Calculated properties

Measurements on Cd2Nb2O7 (Fd-3m) find a volume of 12.67 Å³/atom (diffraction). Calculations on Cd2Nb2O7 (Fd-3m) with r2SCAN yield a mean atomic volume of 12.8 Å³ per atom. Calculations on YSc2Al9 (P4/mmm) with r2SCAN yield a mean atomic volume of 17.7 Å³ per atom. When NbKO3 (Amm2) is measured, the volume is 12.94 Å³/atom (diffraction). Calculations on orthorhombic NbKO3 with r²SCAN+rVV10 yield a mean atomic volume of 12.9 Å³ per atom. Calculations on Ag7CuMg8Sb8 (F-43m, No. 216) with r²SCAN+rVV10 yield a mean atomic volume of 22.3 Å³ per atom.